{"compound": "α-Li3N", "system": "-2% biaxial strain in the (0001) plane", "experiment": "unstrained Li3N (P6/mmm): density 1.27 g/cm³; unstrained Li3N (α, P6/mmm): a = 3.648, c = 3.875 Å", "method": "r2SCAN meta-GGA", "lattice constant a [Å]": 3.537, "lattice constant c [Å]": 3.863, "density [g/cm³]": 1.382, "mean distance to the nearest neighbour [Å]": 1.987, "shortest distance from Li to its first shell of neighbours [Å]": 1.931, "longest distance from Li to its first shell of neighbours [Å]": 2.042}
{"compound": "Co2Pt3Pd2", "space_group": "C2/m", "system": "no spin", "method": "DFT (PBEsol)", "lattice constant a [Å]": 8.375, "lattice constant b [Å]": 3.794, "lattice constant c [Å]": 6.051, "density [g/cm³]": 16.02, "mean distance to the nearest neighbour [Å]": 2.584}
{"compound": "tetragonal zircon BiVO4", "system": "-2.4% biaxial strain in the (001) plane", "experiment": "unstrained BiVO4 (dreyerite, I41/amd): density 6.25 g/cm³ (X-ray); unstrained BiVO4 (zircon, I41/amd): a = 7.3, c = 6.457 Å", "method": "r2SCAN meta-GGA", "lattice constant a [Å]": 7.134, "lattice constant c [Å]": 6.564, "density [g/cm³]": 6.440, "mean distance to the nearest neighbour [Å]": 1.814, "shortest distance from Bi to its first shell of neighbours [Å]": 2.321, "longest distance from Bi to its first shell of neighbours [Å]": 2.541}
{"compound": "Ga3AlBSb5", "space_group": "R3m", "system": "+1% biaxial strain in the (0001) plane", "method": "r2SCAN meta-GGA", "lattice constant a [Å]": 4.267, "lattice constant c [Å]": 51.88, "density [g/cm³]": 5.212, "mean distance to the nearest neighbour [Å]": 2.557, "shortest distance from Ga to its first shell of neighbours [Å]": 2.630, "longest distance from Ga to its first shell of neighbours [Å]": 2.647}
{"compound": "Cu2SnTe3", "space_group": "Cc", "system": "-2% uniaxial strain along [001]", "experiment": "unstrained Cu2SnTe3 (tetragonal): density 6.21 g/cm³", "method": "r2SCAN meta-GGA", "lattice constant a [Å]": 7.486, "lattice constant b [Å]": 13.07, "lattice constant c [Å]": 7.365, "density [g/cm³]": 6.107, "mean distance to the nearest neighbour [Å]": 2.599, "shortest distance from Te to its first shell of neighbours [Å]": 2.554}
{"compound": "Hg7Se5Te2", "space_group": "R3m", "system": "-1.5% biaxial strain in the (0001) plane", "method": "r2SCAN meta-GGA", "lattice constant a [Å]": 4.393, "lattice constant c [Å]": 77.45, "density [g/cm³]": 7.907, "mean distance to the nearest neighbour [Å]": 2.687, "shortest distance from Te to its first shell of neighbours [Å]": 2.790, "longest distance from Te to its first shell of neighbours [Å]": 2.830}
{"compound": "Ti3TaC3", "space_group": "Cmcm", "system": "+0.8% biaxial strain in the (010) plane", "method": "r2SCAN meta-GGA", "lattice constant a [Å]": 8.781, "lattice constant b [Å]": 8.587, "lattice constant c [Å]": 4.361, "density [g/cm³]": 7.283, "mean distance to the nearest neighbour [Å]": 2.116, "shortest distance from Ta to its first shell of neighbours [Å]": 2.158}
{"compound": "In4Te2SeS", "space_group": "R3m", "system": "+2.25% biaxial strain in the (0001) plane", "method": "HSE06+D3", "lattice constant a [Å]": 4.236, "lattice constant c [Å]": 50.83, "density [g/cm³]": 5.207, "mean distance to the nearest neighbour [Å]": 2.729, "shortest distance from In to its first shell of neighbours [Å]": 2.611, "longest distance from In to its first shell of neighbours [Å]": 2.821}
{"compound": "C2Cl4N3P", "space_group": "Cmcm", "system": "-3% uniaxial strain along [001]", "method": "HSE06+D3", "lattice constant a [Å]": 7.285, "lattice constant b [Å]": 12.94, "lattice constant c [Å]": 8.504, "density [g/cm³]": 1.979, "mean distance to the nearest neighbour [Å]": 1.552, "shortest distance from Cl to its first shell of neighbours [Å]": 1.719}
{"compound": "SnSi4C3Ge2", "space_group": "Imm2", "system": "-0.5% biaxial strain in the (100) plane", "method": "r²SCAN+rVV10", "lattice constant a [Å]": 3.123, "lattice constant b [Å]": 3.210, "lattice constant c [Å]": 31.63, "density [g/cm³]": 4.319, "mean distance to the nearest neighbour [Å]": 2.022, "shortest distance from Si to its first shell of neighbours [Å]": 1.803}
{"compound": "Fe9O10", "space_group": "P-1", "method": "r2SCAN meta-GGA", "remark": "not the ground state", "lattice constant a [Å]": 5.123, "lattice constant b [Å]": 6.014, "lattice constant c [Å]": 6.770, "density [g/cm³]": 5.789, "mean distance to the nearest neighbour [Å]": 2.035}
{"compound": "Mg2Y3", "space_group": "P4/mmm", "system": "at 3 GPa", "method": "r2SCAN meta-GGA", "lattice constant a [Å]": 3.688, "lattice constant c [Å]": 19.96, "density [g/cm³]": 3.858, "mean distance to the nearest neighbour [Å]": 3.256, "shortest distance from Mg to its first shell of neighbours [Å]": 3.223, "longest distance from Mg to its first shell of neighbours [Å]": 3.233}
{"compound": "BaScB2O6", "space_group": "R-3", "method": "r2SCAN meta-GGA", "lattice constant a [Å]": 5.195, "lattice constant c [Å]": 16.84, "density [g/cm³]": 3.796, "mean distance to the nearest neighbour [Å]": 1.592, "shortest distance from Ba to its first shell of neighbours [Å]": 2.940, "longest distance from Ba to its first shell of neighbours [Å]": 3.380}
{"compound": "Ba2FePbO6", "space_group": "Fm-3m", "system": "at 3 GPa", "method": "r2SCAN meta-GGA", "remark": "not the ground state", "lattice constant a [Å]": 8.159, "density [g/cm³]": 7.748, "mean distance to the nearest neighbour [Å]": 2.139, "shortest distance from Pb to its first shell of neighbours [Å]": 2.158, "longest distance from Pb to its first shell of neighbours [Å]": 2.158, "change in volume [%]": -2.030}
{"compound": "WTiO4", "space_group": "I41md", "system": "+1.6% biaxial strain in the (001) plane", "method": "r2SCAN meta-GGA", "lattice constant a [Å]": 6.832, "lattice constant c [Å]": 5.708, "density [g/cm³]": 7.373, "mean distance to the nearest neighbour [Å]": 1.978, "shortest distance from Ti to its first shell of neighbours [Å]": 1.976, "longest distance from Ti to its first shell of neighbours [Å]": 2.097}
{"compound": "δ′-Ti2N", "system": "-1.2% uniaxial strain along [001]", "experiment": "unstrained Ti2N (P42/mnm): density 4.913 g/cm³ (X-ray density); unstrained Ti2N (δ', I41/amd): a = 4.14, c = 8.805 Å (298 K, nominal composition, outside single-phase range)", "method": "r2SCAN meta-GGA", "lattice constant a [Å]": 4.144, "lattice constant c [Å]": 8.758, "density [g/cm³]": 4.847, "mean distance to the nearest neighbour [Å]": 2.040, "shortest distance from N to its first shell of neighbours [Å]": 2.040, "longest distance from N to its first shell of neighbours [Å]": 2.077}
{"compound": "Ce2HfO6", "space_group": "P-3m1", "system": "-1% uniaxial strain along [0001]", "method": "r2SCAN meta-GGA", "lattice constant a [Å]": 3.780, "lattice constant c [Å]": 9.024, "density [g/cm³]": 8.248, "mean distance to the nearest neighbour [Å]": 2.234, "shortest distance from O to its first shell of neighbours [Å]": 2.102, "longest distance from O to its first shell of neighbours [Å]": 2.714}
{"compound": "As2SO2", "space_group": "C2", "system": "+1.5% biaxial strain in the (001) plane", "method": "HSE06+D3", "lattice constant a [Å]": 10.15, "lattice constant b [Å]": 4.531, "lattice constant c [Å]": 5.050, "density [g/cm³]": 3.410, "mean distance to the nearest neighbour [Å]": 1.890, "shortest distance from O to its first shell of neighbours [Å]": 1.795}
{"compound": "Ag4Sn", "space_group": "C2/m", "system": "+2.4% biaxial strain in the (100) plane", "experiment": "unstrained Ag4Sn (Mg type (hP2), P63/mmc): density 10 g/cm³", "method": "r2SCAN meta-GGA", "lattice constant a [Å]": 9.338, "lattice constant b [Å]": 4.355, "lattice constant c [Å]": 6.696, "density [g/cm³]": 9.768, "mean distance to the nearest neighbour [Å]": 2.885, "shortest distance from Ag to its first shell of neighbours [Å]": 2.879}
{"compound": "Sc5FeTe4", "space_group": "I4/m", "system": "at 0.5 GPa", "method": "r2SCAN meta-GGA", "lattice constant a [Å]": 9.245, "lattice constant c [Å]": 5.753, "density [g/cm³]": 5.343, "mean distance to the nearest neighbour [Å]": 2.641, "mean distance from the Fe site to its 6 nearest neighbours [Å]": 2.525}
{"compound": "V2Sn", "space_group": "I4/mmm", "system": "+4.5% biaxial strain in the (001) plane", "method": "r2SCAN meta-GGA", "lattice constant a [Å]": 3.404, "lattice constant c [Å]": 8.510, "density [g/cm³]": 7.429, "mean distance to the nearest neighbour [Å]": 2.716, "shortest distance from Sn to its first shell of neighbours [Å]": 2.742, "longest distance from Sn to its first shell of neighbours [Å]": 2.843}
{"compound": "Mo3Al2", "space_group": "P4/mbm", "method": "r2SCAN meta-GGA", "lattice constant a [Å]": 6.741, "lattice constant c [Å]": 3.345, "density [g/cm³]": 7.471, "mean distance to the nearest neighbour [Å]": 2.530}
{"compound": "Ag2CdSiSe2Te2", "space_group": "Fmm2", "method": "HSE06 hybrid DFT", "lattice constant a [Å]": 8.484, "lattice constant b [Å]": 8.743, "lattice constant c [Å]": 12.40, "density [g/cm³]": 5.557, "mean distance to the nearest neighbour [Å]": 2.502}
{"compound": "Na2ZnSiTe4", "space_group": "I-4", "method": "DFT (PBEsol)", "lattice constant a [Å]": 7.205, "lattice constant c [Å]": 9.759, "density [g/cm³]": 4.260, "mean distance to the nearest neighbour [Å]": 2.682}
{"compound": "Sc3Pd2Al3Ga", "space_group": "P-6", "method": "r2SCAN meta-GGA", "lattice constant a [Å]": 6.731, "lattice constant c [Å]": 4.057, "density [g/cm³]": 5.199, "mean distance to the nearest neighbour [Å]": 2.667}
{"compound": "Ti2SnPtS8", "space_group": "P2/m", "system": "+1% biaxial strain in the (001) plane", "method": "r²SCAN+D3(BJ)", "lattice constant a [Å]": 6.121, "lattice constant b [Å]": 3.542, "lattice constant c [Å]": 11.30, "density [g/cm³]": 4.516, "mean distance to the nearest neighbour [Å]": 2.441, "shortest distance from Sn to its first shell of neighbours [Å]": 2.521}
{"compound": "ordered Ga0.125Al0.875P0.25As0.75", "space_group": "Pm", "system": "+2% biaxial strain in the (100) plane", "method": "HSE06 hybrid DFT", "lattice constant a [Å]": 6.802, "lattice constant b [Å]": 4.056, "lattice constant c [Å]": 13.44, "density [g/cm³]": 3.512, "mean distance to the nearest neighbour [Å]": 2.433, "shortest distance from Ga to its first shell of neighbours [Å]": 2.433}
{"compound": "ordered Rb0.5K0.5CuF3", "space_group": "I422", "system": "at 4 GPa", "method": "DFT (PBEsol)", "lattice constant a [Å]": 5.617, "lattice constant c [Å]": 7.943, "density [g/cm³]": 4.845, "mean distance to the nearest neighbour [Å]": 2.148, "mean distance from the K site to its 12 nearest neighbours [Å]": 2.808}
{"compound": "BaCu2P2", "space_group": "P4/nmm", "system": "-1.5% biaxial strain in the (001) plane", "method": "r2SCAN meta-GGA", "lattice constant a [Å]": 4.235, "lattice constant c [Å]": 10.04, "density [g/cm³]": 6.021, "mean distance to the nearest neighbour [Å]": 2.586, "shortest distance from Cu to its first shell of neighbours [Å]": 2.384, "longest distance from Cu to its first shell of neighbours [Å]": 2.671}
{"compound": "ScV2B6", "space_group": "P6/mmm", "method": "r2SCAN meta-GGA", "lattice constant a [Å]": 5.222, "lattice constant c [Å]": 6.412, "density [g/cm³]": 4.643, "mean distance to the nearest neighbour [Å]": 1.944}
{"compound": "C6H8Al2O4", "space_group": "P-1", "system": "-1% uniaxial strain along [001]", "method": "rVV10", "lattice constant a [Å]": 5.004, "lattice constant b [Å]": 5.057, "lattice constant c [Å]": 8.162, "density [g/cm³]": 1.681, "mean distance to the nearest neighbour [Å]": 1.156, "shortest distance from H to its first shell of neighbours [Å]": 0.979}
{"compound": "Ba3SrTa2O9", "space_group": "P-3m1", "experiment": "a = 5.95, c = 7.47 Å (powder)", "method": "HSE06 hybrid DFT", "lattice constant a [Å]": 5.944, "density [g/cm³]": 7.140, "mean distance to the nearest neighbour [Å]": 2.173}